Simulation summary

| compound | symmetry | system | theory | result | expt. |
|---|---|---|---|---|---|
| Mo3Ru2Cu3 | R32 | - | DFT (PBEsol) | density of states within about 0.2 eV of the Fermi level 0.682 states/eV per atom; shear modulus (Hill average) 79.89 GPa; Young's modulus (Hill average) 215.0 GPa; elastic constant C11 359.4 GPa; elastic constant C12 166.1 GPa; elastic constant C13 182.7 GPa | - |
| lutetium bismuth oxide Lu2BiO2 | I4/mmm | - | WC | density of states within about 0.2 eV of the Fermi level 0.114 states/eV per atom | - |
| intermetallic Ti3Mo5 | P4/mmm | - | HSE12s | density of states within about 0.2 eV of the Fermi level 0.940 states/eV per atom | - |
| ordered In0.75Al0.25P | R-3m | [0001] axis strained uniaxially by -1.5% | OFR2 | density of states within about 0.2 eV of the Fermi level 0.474 states/eV per atom | - |
| rhodium rhenium arsenide Rh3ReAs4 | Pm | -2% (001) biaxial strain | DFT (PBEsol) | density of states within about 0.2 eV of the Fermi level 0.496 states/eV per atom; energy relative to the unstrained cell 10.45 meV/atom; mean in-plane stress, positive in tension -5.593 GPa | - |
| RuSb | Pnma | +1.6% biaxial strain in the (010) plane | DFT (PBEsol) | density of states within about 0.2 eV of the Fermi level 0.927 states/eV per atom; energy relative to the unstrained cell 2.709 meV/atom; mean in-plane stress, positive in tension 1.430 GPa | - |
| cerium cobalt silicide CeCo2Si2 | I4/mmm | - | DFT-LDA | density of states within about 0.2 eV of the Fermi level 1.396 states/eV per atom | - |
| calcium yttrium selenide CaYSe2 | P4/mmm | - | AM05 | density of states within about 0.2 eV of the Fermi level 0.306 states/eV per atom; mean Fermi velocity 7.816 10⁵ m/s; energy relative to the R-3m structure 2.89 meV/atom | - |
| NiFe | P42/mmc | started as Pmmm | r2SCAN meta-GGA | density of states within about 0.2 eV of the Fermi level 0.549 states/eV per atom; spin polarisation near the Fermi level -49.85 %; largest spin moment on one atom 3.022 μB; energy relative to the P42/mmc structure -1.32 meV/atom | Fe0.5Ni0.5 (alloy, Fm-3m): ordered moment 2.6 μB (for Fe, neutron diffraction and magnetometry) |
| PbCrS2 | P4/nmm | - | r2SCAN meta-GGA | density of states within about 0.2 eV of the Fermi level 0.119 states/eV per atom; spin polarisation near the Fermi level 42.43 %; largest spin moment on one atom 3.637 μB | - |
| intermetallic Y3Ru2Zn4 | C2/m | - | HSEsol | density of states within about 0.2 eV of the Fermi level 0.413 states/eV per atom | - |
| intermetallic CaPtGa6 | P4/mmm | - | r2SCAN meta-GGA | density of states within about 0.2 eV of the Fermi level 0.261 states/eV per atom | - |
| GaS | Fm-3m | - | HSE06 hybrid DFT | density of states within about 0.2 eV of the Fermi level 0.376 states/eV per atom; mean Fermi velocity 9.186 10⁵ m/s | - |
| cubic Heusler Mn3Ga | - | +2% (111) biaxial strain | r2SCAN-L | density of states within about 0.2 eV of the Fermi level 0.632 states/eV per atom; mean Fermi velocity 2.223 10⁵ m/s; largest spin moment on one atom 3.170 μB | unstrained Mn3Ga (I4/mmm): ordered moment 2 μB (powder, for Mn, neutron diffraction) |
| B2 RuGa | - | +0.75% (001) biaxial strain | HSE06 hybrid DFT | density of states within about 0.2 eV of the Fermi level 0.505 states/eV per atom; mean Fermi velocity 9.102 10⁵ m/s; energy relative to the unstrained cell -0.662 meV/atom; mean in-plane stress, positive in tension 1.950 GPa | - |
| intermetallic MnFe2Pt2Co5 | P4mm | - | r2SCAN+rVV10 | density of states within about 0.2 eV of the Fermi level 0.579 states/eV per atom; spin polarisation near the Fermi level -37.99 %; largest spin moment on one atom 3.161 μB | - |